Calculated properties

We ran MACE-MPA-0 (machine-learned potential) on the (010) surface of In2GaAl2As5 (Cm) (6.2 Å film) and found that its surface energy σ is 0.54 J m-2.
We ran PET-OMat-S+D3(BJ) (machine-learned potential) on In2Sb2SeTe5 (P1) and found that its volume per atom is 29.8 Å^3/atom.
We ran PET-OMat-S (machine-learned potential) on the CoNiAl<sub>2</sub>(1 0 0) surface (Pmma, No. 51) (8.1 Å film) and found that its surface energy σ is 1.71 J m-2.
We ran DFT-r2SCAN on L12 VIr<sub>3</sub> and found that its length of lattice vector a is 3.810 angstrom. Experiment gives VIr3 (Pm-3m) a = 3.81 Å (diffraction).
When HfZrNiP (P2<sub>1</sub>/m, No. 11) is calculated with PET-OMat-S (machine-learned potential) (remark: without LO-TO splitting), the ω<sub>max</sub>(Γ) is 348 cm⁻¹.
When nickel at the zinc position (site 1 of 2) in MgCdZn<sub>2</sub>O<sub>4</sub> (P3m1, No. 156) (1 in 8) is calculated with DFT-PBEsol, the length of lattice vector a is 3.317 angstrom, the cell length c is 10.78 angstrom, the mean dopant-site bond length (CN = 4) is 1.954 angstrom and the lattice volume change on a per-atom basis is -0.294 %.
When arsenic at the selenium position in ordered GaSe<sub>0.25</sub>S<sub>0.75</sub> (P3m1, No. 156) (under -2.4% of biaxial strain in the (0001) plane, 1 in 4) is calculated with PBE+D3(BJ) (remark: doubtful: the moment doesn't fit the electron count, so bands are partly filled on this k-mesh), the calculated maximum gap around the Fermi energy is 0.962 eV and the calculated ε(lowest unoccupied) − ε(highest occupied) is 0.000 eV.
We ran DFT-PBE on a sheet of HfZrSeS5 and found that its ionization potential (IP) is 5.73 eV.